First-principles data

alpha-GeSe [No. 62], +0.75% strain applied along the [001] axis | rev-vdW-DF2 | computed minimum vertical band gap: 0.874 eV; vs observed: unstrained GeSe (Pnma): smallest direct gap 1.15 eV (single crystal, room-temperature absorption)
CdHgS2 [P-4m2], +6.75% shear strain between [110] and [001] | HSE06@PBE | computed minimum vertical band gap: 1.044 eV
AuI, ultrathin sheet | DFT (PBE) | computed minimum vertical band gap: 2.314 eV
WSSe [No. 6] | GW (G0W0 from PBE) | computed minimum vertical band gap: 1.559 eV; vs observed: WSSe (alloy, P63/mmc): optical gap 1.77 eV (1 layer, micro-photoluminescence peak)
AlGa₃Sb₄ [No. 8] | HSE06@PBE | computed minimum vertical band gap: 0.788 eV
Ba₂AgSb [No. 225], +3% (001) biaxial strain | TPSS (remark: doubtful: the gap is so narrow that the bands may be crossed or inverted) | computed minimum vertical band gap: 0.624 eV
LiAgMn₂O₄ [No. 10], AFM, alternating (001) planes | DFT (PBE) | computed minimum vertical band gap: 0.282 eV
h-BN, pressure: 1 GPa | r²SCAN+rVV10 | computed minimum vertical band gap: 4.040 eV; vs observed: BN (hexagonal (h-BN), P63/mmc): smallest direct gap 6.4 eV (film, 300 K, photocurrent spectroscopy)
LaScO3 [P3m1] | B3LYP | computed minimum vertical band gap: 5.704 eV; vs observed: LaScO3 (Pnma): band gap 6.0 eV (onset of optical conductivity)
zinc-blende LiI [No. 216] | hybrid DFT (HSE06) | computed minimum vertical band gap: 5.316 eV; vs observed: LiI (Fm-3m): band gap 5.9 eV
Ga₂Al₃P₂As₃ [No. 44] | revTPSS | computed minimum vertical band gap: 1.436 eV
Mg₂Cd₃STe₄ [No. 8], -2.4% strain applied along the [010] axis | DFT (PBE) | computed minimum vertical band gap: 1.010 eV
YInAlN₃ [No. 156], -2% (0001) biaxial strain | DFT (PBEsol) | computed minimum vertical band gap: 1.615 eV
YLuO₃ [No. 156], ε = +2.4% along [0001], all other strain components zero | DFT (PBEsol) | computed minimum vertical band gap: 4.236 eV
PtPdSe₂S₂ [No. 14], +0.8% (001) biaxial strain | DFT (LDA) | computed minimum vertical band gap: 0.725 eV
Al2PSb [R3m], +0.8% biaxial strain in the (0001) plane | hybrid DFT (HSE06) | computed minimum vertical band gap: 1.070 eV
monoclinic Ag₂CO₃, +4.5% biaxial strain in (100), no Poisson relaxation | HSE06@PBE | computed minimum vertical band gap: 2.706 eV
cubic BaTiO₃ [No. 221] | PBE0 | computed minimum vertical band gap: 3.933 eV; vs observed: band gap 3.41 eV (thermal gap from high-temperature equilibrium conductivity (above 600 C), conductivity minimum vs PO2)
MgZn₃O₄ [No. 6], applied [001]–[100] shear of +2.25% | GW (G0W0 from PBE) | computed minimum vertical band gap: 2.804 eV; vs observed: Mg0.25Zn0.75O (alloy, wurtzite, P63mc): band gap 3.8 eV (film, 300 K, optical absorption)
GaAlN₂ [No. 156], +1.5% strain applied along the [11̄00] axis | GW (G0W0 from PBE) | computed minimum vertical band gap: 3.993 eV
orthorhombic CdSnO₃ | HSE06@PBE | computed minimum vertical band gap: 2.459 eV; vs observed: optical gap 3.0 eV (at an unstated temperature)
Hf₂SiN₄ [No. 122], lattice fixed to that of Ge₂SiN₄ | DFT (PBEsol) | computed minimum vertical band gap: 1.236 eV
Sb2Se2Te [R-3m], +2% biaxial strain in the (0001) plane | PBE0@PBE | computed minimum vertical band gap: 0.821 eV
GaAlBN₃ [No. 156], pressure: 6 GPa | LAK | computed minimum vertical band gap: 4.327 eV
YScAl₂N₄ [No. 25], -3% biaxial strain in (001), no Poisson relaxation | HSE03 | computed minimum vertical band gap: 1.558 eV
CuBiCl₄ [No. 12] | B3PW91 | computed minimum vertical band gap: 1.935 eV
Ba2ZrSnO6 [P4/mmm], on the lattice of Pb2ZrSnO6 | HSE06@PBE | computed minimum vertical band gap: 4.756 eV; vs observed: unstrained BaZr0.5Sn0.5O3 (alloy, Pm-3m): band gap 4.2 eV (UV-vis diffuse reflectance at room temperature)
SnSSe [No. 12], -1% strain applied along the [010] axis | PBE0@PBE | computed minimum vertical band gap: 2.420 eV
Al₂GaP₂As [No. 156] | GW (G0W0 from PBE) | computed minimum vertical band gap: 2.445 eV
Rb₂ClBr [No. 123], +3% (001) biaxial strain | HSE06@PBE | computed minimum vertical band gap: 5.180 eV
rutile TiO2 [P42/mnm], +3% shear strain between [100] and [001] | GW (G0W0 from PBE) | computed minimum vertical band gap: 3.117 eV; vs observed: unstrained TiO2 (rutile, P42/mnm): smallest direct gap 3.2 eV
SnSi₂Ge₃ [No. 44], -3% strain applied along the [010] axis | hybrid DFT (HSE06) | computed minimum vertical band gap: 1.098 eV